{"formula": "Al4 As5 In2 P1", "sg": "P3m1, #156", "xc": "DFT (PBEsol)", "remark": "without LO-TO splitting", "highest Γ-point phonon frequency [1/cm]": 425}
{"formula": "C10H8Br2Cl2N2Pt", "sg": "P-1, #2", "case": "at 4 gigapascals", "xc": "r2SCAN+D3(BJ)", "remark": "without LO-TO splitting", "highest Γ-point phonon frequency [1/cm]": 3238}
{"formula": "HfMoSe4", "sg": "P-3m1", "xc": "vdW-DF3-opt2", "formation energy per atom [eV/atom]": -0.9}
{"formula": "Cu5Co7", "sg": "P3m1", "xc": "MACE-MPA-0 (machine-learned potential)", "B0 [GPa]": 163}
{"formula": "ordered Al2CS0.5Se0.5", "sg": "I-4, #82", "xc": "DFT (PBEsol)", "formation energy per atom [eV/atom]": -0.5}
{"formula": "Mg4NiPtS8", "sg": "C2/m", "case": "+1.6% uniaxial strain along [100]", "xc": "DFT-LDA", "remark": "doubtful: the average over energy may be far from the value at the Fermi level itself, and can even change the other way", "electronic DOS in a window of about ±0.4 eV centered on the Fermi energy [states/eV per atom]": 0.377}
{"formula": "Co1 Ni9 Pt2", "sg": "P4/mmm, #123", "xc": "MACE-MPA-0 (machine-learned potential)", "isotropic shear modulus μ (Hill approximation) [GPa]": 97.31, "Young's modulus (Voigt–Reuss–Hill average) [GPa]": 254.2, "elastic stiffness coefficient c11 [GPa]": 304.3, "elastic stiffness coefficient c12 [GPa]": 175.7, "elastic stiffness coefficient c13 [GPa]": 176.7, "elastic stiffness coefficient c33 [GPa]": 301.0}
{"formula": "Cd5 Mg2 S7", "sg": "R3m, #160", "xc": "r2SCAN meta-GGA", "me* [m_e]": 0.19}
{"formula": "LaYTi2O6", "sg": "P4/mmm", "case": "on the lattice of LaYSc2O6", "xc": "mBEEF", "calculated band-gap energy [eV]": 0.0}
{"formula": "Cs2SeS2", "sg": "Cmc21", "xc": "DFT-LDA", "remark": "doubtful: it includes the strain energy of another functional's geometry", "formation energy per atom [eV/atom]": -1.0}
{"formula": "Hg1 Pb1 S1 Se1", "sg": "R-3m, #166", "xc": "PET-MAD-S 1.6 (machine-learned potential)", "elastic stiffness coefficient c11 [GPa]": 68.28, "elastic stiffness coefficient c12 [GPa]": 62.76, "elastic stiffness coefficient c13 [GPa]": 44.95, "elastic stiffness coefficient c33 [GPa]": 83.90, "elastic stiffness coefficient c44 [GPa]": -1.21}
{"formula": "Cl6 Cr1", "sg": "P-31m, #162", "case": "fixed MoCl6 cell", "xc": "rev-vdW-DF2", "largest atomic spin magnetic moment [μB]": 0.897}
{"formula": "MnNiSb2", "sg": "P-3m1", "xc": "HSE12", "remark": "not the ground state", "electronic DOS in a window of about ±0.2 eV centered on the Fermi energy [states/eV per atom]": 0.211, "near-EF spin polarization [%]": 71.61, "largest atomic spin magnetic moment [μB]": 4.499}
{"formula": "Cu9 Ge1 Zn2", "sg": "P4/mmm, #123", "xc": "DFT (PBEsol)", "remark": "without LO-TO splitting", "highest Γ-point phonon frequency [1/cm]": 241}
{"formula": "C11H17NO3", "sg": "P1, #1", "xc": "DD-r2SCANH", "calculated min. direct gap [eV]": 7.753}
{"formula": "S2 Se2 V1 Zr1", "sg": "P-6m2, #187", "case": "fixed MoVS2Se2 cell", "xc": "r2SCAN meta-GGA", "magnetization M [μB per atom]": 0.2}
{"formula": "Pb7 S6 Se2 Sn1", "sg": "P2/m, #10", "case": "under biaxial strain of +1.5% in the (100) plane", "xc": "HSE06 hybrid DFT", "volume [Å³ per atom]": 28}
{"formula": "Al1 Au1 Ti2", "sg": "I4/mmm, #139", "case": "fixed Hf2AuAl cell", "xc": "r2SCAN meta-GGA", "average nearest-neighbor distance ⟨dNN⟩ [angstrom]": 2.963, "avg. NN distance at the Ti site (12 neighbors) [angstrom]": 2.975}
{"formula": "brookite titanium dioxide", "xc": "DFT (PBEsol)", "hole effective mass (harmonic mean over directions) [m_e]": 1.459, "experimental value": "TiO2 (anatase, I41/amd): hole mass = 0.8 m_e (298 K)"}
{"formula": "BS", "sg": "Fmm2", "case": "on the lattice of BSe", "xc": "rev-vdW-DF2", "calculated min. direct gap [eV]": 2.567}
{"formula": "Hg1 Ni7", "sg": "Fm-3m, #225", "xc": "DFT (PBEsol)", "B0 [GPa]": 205}
{"formula": "Hf1 In2 Rh4 Si1", "sg": "P4/mmm, #123", "case": "under biaxial strain of -2% in the (001) plane", "xc": "r2SCAN+SOC", "volume [Å³ per atom]": 15}
{"formula": "Pd1 Tl6", "sg": "P4/mmm, #123", "xc": "r2SCAN meta-GGA", "ρ [g/cm3]": 11.30, "average nearest-neighbor distance ⟨dNN⟩ [angstrom]": 3.044, "cell parameter a [angstrom]": 4.801, "cell parameter along the c axis [angstrom]": 8.501, "average distance from the Tl site to the atoms in its nearest-neighbour shell [angstrom]": 3.350}
{"formula": "YAB (YAl3B4O12)", "case": "at 8 gigapascals", "xc": "HSE06 hybrid DFT", "calculated min. direct gap [eV]": 7.562, "experimental value": "YAl3B4O12 (R32) at ambient pressure: optical gap = 7.5 eV (ultraviolet transmission cutoff)"}